[SCAN] HfSiC₂ [R3m, no. 160], +2.4% isotropic strain within the (0001) plane: mean atomic volume = 13.5 Å3/atom
[HSE06 hybrid DFT] YIn₂Cu₃O₆ [C2/m, no. 12] (remark: doubtful: it includes the strain energy of another functional's geometry): alloy formation enthalpy from the R-3m parent compounds YCuO₂ and InCuO₂ = 19.48 meV per atom
[PET-OMat-S+D3(BJ) (machine-learned potential)] 2H-SnS₂, at p = 3 GPa: lowest optical-branch frequency at the BZ center (negative for an imaginary mode) = 211.7 cm-1
[r²SCAN+rVV10] ordered Sc₀.₅In₀.₅N [R3m, no. 160], at p = 2.5 GPa: m_e* = 0.22 mₑ
[DFT-LDA] D022 VAl₃, -1.6% strain applied along the [110] axis (remark: doubtful): N(E) within ~0.2 eV of E_F = 0.208 states/eV per atom
[DFT (PBE)] LuAuSn [P6₃mc, no. 186]: mean atomic volume = 23.2 Å3/atom; vs experiment: LuAuSn (F-43m): volume = 23.58 Å³/atom (diffraction)
[DFT (PBEsol)] CuS [P6₃/mmc, no. 194]: ρ_calc = 5.591 g/cm^3, nearest-neighbor distance averaged over all atoms = 2.428 Å, a-axis length = 3.552 Å, lattice parameter c = 5.197 Å, average distance from the Cu site to its 8 nearest neighbors = 2.470 Å; vs experiment: CuS (hexagonal, P63/mmc): density = 4.6 g/cm³ (298 K)
[DFT-LDA] defect chalcopyrite HgGa₂Se₄: theoretical smallest direct gap = 0.903 eV; vs experiment: smallest direct gap = 1.95 eV (thiogallate, 300 K, optical)